Calculated properties

We ran r²SCAN on BaSrCuO<sub>3</sub> (Imm2) and found that its atomic volume is 15.8 Å^3/atom.
We ran GGA-PBE on NaTiMnH6 (F-43m) and found that its atomic volume is 7.1 Å^3/atom.
We ran r2SCAN+rVV10 on InTeI (Pmn2<sub>1</sub>) and found that its atomic volume is 39.1 Å^3/atom. In the lab, InTeI (P21/c) shows a volume of 38.96 Å³/atom (diffraction).
When Li<sub>3</sub>Mn<sub>2</sub>Fe<sub>3</sub>O<sub>8</sub> (R-3m) is calculated with r2SCAN+U, the atomic volume is 9.6 Å^3/atom.
When RaHfF<sub>6</sub> (R-3) is calculated with PBE0, the atomic volume is 16.4 Å^3/atom.
We ran r2SCAN+D4 on Hf<sub>3</sub>Rh<sub>3</sub>BiSb<sub>2</sub> (P3m1) and found that its atomic volume is 20.7 Å^3/atom.
We ran r²SCAN on Mn<sub>3</sub>Fe<sub>3</sub>GeP<sub>2</sub> (P-6) and found that its atomic volume is 11.9 Å^3/atom.
We ran r²SCAN on ThMnCoSi2 (I4/mmm) and found that its atomic volume is 16.5 Å^3/atom.